First-principles data

MoTaS3Se (P-6m2) / DFT (PBE) (remark: doubtful: it includes the strain energy of another functional's geometry) / formation enthalpy -0.86 eV/atom
GeBiSbSe4 (I-4m2) / DFT (PBEsol) / formation enthalpy -0.20 eV/atom
YSc2N3 (P21/m) / PET-OMAD-S (machine-learned potential) / formation enthalpy -1.98 eV/atom
Zn6B2C3O3 (Pmm2) / DFT (PBE) / formation enthalpy -0.06 eV/atom
MnInF4 (I4/mcm) / PBE+U / formation enthalpy -2.49 eV/atom
Ir2ReYSi2 (Cmmm) / SCAN (remark: doubtful: it includes the strain energy of another functional's geometry) / formation enthalpy -0.76 eV/atom
TiZrSr2O6 (P4/mbm) / DFT (PBE) / formation enthalpy -3.19 eV/atom
Al6CuRu (P-6m2) / DFT-LDA / formation enthalpy -0.26 eV/atom
CrNb2Si6 (C222) / DFT (PBE) / formation enthalpy -0.41 eV/atom
HfZrSn2S8 (C2/m) / DFT (PBE) / formation enthalpy -0.90 eV/atom
MgZnP2C2 (Pmm2) / DFT (PBEsol) / formation enthalpy 0.25 eV/atom
Zn6S2SeTe3 (Cm) / BLYP (remark: doubtful: it includes the strain energy of another functional's geometry) / formation enthalpy -0.56 eV/atom
In2O3 (C2/m) / SevenNet-l3i5 (machine-learned potential) / formation enthalpy -1.51 eV/atom [experimental value: In2O3 (bixbyite, Ia-3): formation enthalpy -926 kJ/mol]
ZrNbW2N4 (Pmm2) / LAK (remark: doubtful: it includes the strain energy of another functional's geometry) / formation enthalpy -0.78 eV/atom
TiPtSi4 (Amm2) / DFT-LDA (remark: doubtful: it includes the strain energy of another functional's geometry) / formation enthalpy -0.31 eV/atom
MgZnSSe (P4/mmm) / DFT (PBEsol) / formation enthalpy -0.92 eV/atom
InPbLi2 (I4/mmm) / DFT-LDA (remark: doubtful: it includes the strain energy of another functional's geometry) / formation enthalpy -0.31 eV/atom
GeZrO3 (P4mm) / DFT (PBEsol) / formation enthalpy -2.30 eV/atom
Ba2Si (Fm-3m) / DFT (r2SCAN) / formation enthalpy -0.40 eV/atom [experimental value: Ba2Si (Pnma): formation enthalpy -107 kJ/mol (powder, Knudsen effusion vapour pressures)]
ordered Hf0.75Zr0.25O2 (P-4m2) / DFT (PBEsol) / formation enthalpy -3.60 eV/atom
GeSc2S2Te2 (Imm2) / DFT (PBE) / formation enthalpy -0.98 eV/atom
ordered CdS0.6Se0.4 (I-4m2) / PET-OMat-S (machine-learned potential) / formation enthalpy -0.63 eV/atom
ZrSiO4 (F-43m) / PW91 / formation enthalpy -3.05 eV/atom [experimental value: ZrSiO4 (phase not stated): formation enthalpy -2034.7 kJ/mol (298 K)]
Ni4FeYN8 (F-43m) / DFT (PBE) / formation enthalpy 0.37 eV/atom